Calculated properties

Compound	Space group	System	observed	Functional	Remark	Highest phonon wavenumber at q = 0 (without LO–TO splitting) [cm^-1]
InScO3	P3m1, trigonal	-	-	GGA-PBEsol	without LO-TO splitting	560
Sr2TiIrO6	I4/m	-	-	GGA-PBEsol	without LO-TO splitting	812
1T-SnSe2	-	+3% shear strain between [1-100] and [11-20]	-	PBE+D3(BJ)	without LO-TO splitting	240
ThLa	Pm-3m, cubic	-	-	PET-OMat-S (machine-learned potential)	without LO-TO splitting	75
HfTiS4	P-3m1, trigonal	-	-	PET-OMat-S+D3(BJ) (machine-learned potential)	without LO-TO splitting	356
YInP2	P4/mmm, tetragonal	-	-	rVV10	without LO-TO splitting	258
K2HF	P4/mmm	+2% biaxial strain in the (110) plane	-	GGA-PBEsol	without LO-TO splitting	619
ZrO2	P42/nmc	+3% uniaxial strain along [001]	unstrained ZrO2 (tetragonal, P42/nmc): highest zone-centre phonon 648 cm⁻¹ (powder, Raman spectroscopy)	GGA-PBEsol	without LO-TO splitting	640
Hf3Ge3N8	R3	-	-	PET-OMAD-S (machine-learned potential)	without LO-TO splitting	826
YAl3O6	R3, rhombohedral	-	-	PET-OMat-S (machine-learned potential)	without LO-TO splitting	720
Ni3Al	Fm-3m, cubic	on the lattice of Ni3Sn	-	PET-OMat-S (machine-learned potential)	without LO-TO splitting	244
InGa2N3	I-4m2, tetragonal	-1% uniaxial strain along [001]	-	PET-OMat-S (machine-learned potential)	without LO-TO splitting	617
FeNi2TeO6	R3	-	-	PET-OMat-S (machine-learned potential)	not the ground state; without LO-TO splitting	636
HfGeO4	Cmmm, orthorhombic	-	-	r2SCAN+D3(BJ)	without LO-TO splitting	828
ScAlO3	R32, rhombohedral	-	-	MACE-MPA-0 (machine-learned potential)	without LO-TO splitting	654
LiInS2	Pna21	+0.75% shear strain between [100] and [010]	unstrained LiInS2 (Pna21): highest zone-centre phonon 400.4 cm⁻¹ (single crystal, polarized infrared reflectivity fit)	GGA-PBE	without LO-TO splitting	361
In2Ga3As5	I-4m2, tetragonal	+1.5% uniaxial strain along [110]	unstrained In0.4Ga0.6As (alloy, F-43m): highest zone-centre phonon 260 cm⁻¹ (far-infrared reflectivity)	MACE-MPA-0 (machine-learned potential)	without LO-TO splitting	242
B1 InN	-	-	InN (F-43m): highest zone-centre phonon 457 cm⁻¹ (film, Raman scattering)	r²SCAN	doubtful; without LO-TO splitting	289
zinc-blende GeC	-	-1% biaxial strain in the (001) plane	-	GGA-PBEsol	without LO-TO splitting	671
Ga4AlP5	R3m	-	-	GGA-PBEsol	without LO-TO splitting	450
inverse perovskite Ca3PbO	-	-	-	GGA-PBEsol	without LO-TO splitting	285
CaB6	Pm-3m	-	highest zone-centre phonon 1279 cm⁻¹ (powder, Raman at ambient pressure)	MACE-MPA-0 (machine-learned potential)	without LO-TO splitting	1257
TaW7	Cmmm, orthorhombic	-	-	MACE-MPA-0 (machine-learned potential)	without LO-TO splitting	201
Zr2N2ClBr	Pmm2	+1.6% biaxial strain in the (001) plane, other dimensions held	-	PBE+D3(BJ)	without LO-TO splitting	608